{"formula": "MgAuSn", "sg": "F4̄3m, no. 216", "case": "on the lattice of MgCuSn", "xc": "r2SCAN", "avg. NN distance rNN [Å]": 2.676, "mean distance between the gold site and the 8 closest atoms [Å]": 2.676}
{"formula": "La₂Ag₂SiGa", "sg": "P3m1, no. 156", "xc": "PET-OMat-S (machine-learned potential)", "shear modulus (VRH average) [GPa]": 21.82, "Young's modulus (Voigt–Reuss–Hill average) [GPa]": 58.58, "elastic stiffness constant C11 [GPa]": 107.7, "elastic stiffness constant C12 [GPa]": 61.21, "elastic stiffness constant C13 [GPa]": 47.77, "elastic stiffness constant C33 [GPa]": 62.29}
{"formula": "Ag₃PS₄", "sg": "Pmn2₁, no. 31", "case": "+0.5% biaxial strain in the (100) plane", "observed": "unstrained Ag3PS4 (Pmn21): optical gap = 2.43 eV (at room temperature, by diffuse reflectance)", "xc": "HSE06", "calculated band gap [eV]": 2.25}
{"formula": "Ti₂Ir₃Ga", "sg": "P4/mmm, no. 123", "xc": "r2SCAN", "mean atomic volume [Å3/atom]": 14.7}
{"formula": "Ca₃GeO₅", "sg": "P4̄3m, no. 215", "xc": "rigid-ion Morse (force field)", "remark": "without LO-TO splitting", "highest-frequency Γ mode without LO–TO splitting [cm⁻¹]": 942}
{"formula": "ordered Zn₀.₂Hg₀.₈S₀.₄Te₀.₆", "sg": "R3m, no. 160", "xc": "Stillinger-Weber (force field)", "elastic stiffness constant C44 [GPa]": 16.85, "Poisson's ratio from the Hill-averaged bulk and shear moduli": 0.351, "longitudinal wave velocity of the polycrystalline aggregate [km s⁻¹]": 3.120, "transverse elastic wave velocity in the polycrystal [km s⁻¹]": 1.495, "Debye temperature ΘD from the average sound velocity [K]": 163.2}
{"formula": "PdCu4Sb", "sg": "F-43m", "case": "at 8 GPa", "xc": "r2SCAN", "softest optical mode frequency at q = 0 (negative if unstable) [cm⁻¹]": 50.72}
{"formula": "antiperovskite Sc₃InN", "sg": "Pm3̄m, no. 221", "xc": "r2SCAN", "intrinsic resistivity at 300 K [μΩ·cm]": 21.5}
{"formula": "Al₃PAs₂", "sg": "Imm2, no. 44", "case": "at 8 GPa", "xc": "PBEsol", "remark": "without LO-TO splitting", "highest-frequency Γ mode without LO–TO splitting [cm⁻¹]": 469}
{"formula": "WCrB₂", "sg": "Amm2, no. 38", "xc": "PBEsol+DMFT", "largest local d moment surviving at long times in the paramagnet [Bohr magnetons]": 0.314, "largest instantaneous d-shell magnetic moment [Bohr magnetons]": 1.899, "quasiparticle mass enhancement": 1.223}
{"formula": "ordered Ta₄Al₀.₅Ga₀.₅Ge", "sg": "P422, no. 89", "case": "+1.2% biaxial strain in the (001) plane", "xc": "PBEsol", "remark": "without LO-TO splitting", "highest-frequency Γ mode without LO–TO splitting [cm⁻¹]": 429}
{"formula": "PbMgSnS₃", "sg": "Imm2, no. 44", "xc": "r2SCAN", "CBM effective mass [m_0]": 0.27}
{"formula": "LaFBr2", "sg": "P63/mmc", "case": "+0.75% uniaxial strain along [11-20]", "xc": "r²SCAN+D3(BJ)", "remark": "without LO-TO splitting", "highest-frequency Γ mode without LO–TO splitting [cm⁻¹]": 308}
{"formula": "CeCoSi₃", "sg": "Fmm2, no. 42", "xc": "LDA", "electronic density of states near the Fermi level (within about 0.4 eV) [states/eV per atom]": 1.478}
{"formula": "Sc₂TiSiC", "sg": "P4/mmm, no. 123", "xc": "PBEsol", "formation enthalpy [eV atom⁻¹]": -0.69}
{"formula": "CoZn₂", "sg": "P3̄m1, no. 164", "xc": "HSE06", "electronic density of states near the Fermi level (within about 0.2 eV) [states/eV per atom]": 0.232, "spin polarisation in the vicinity of the Fermi level [%]": -9.21, "largest single-site spin moment (m_max) [Bohr magnetons]": 1.932}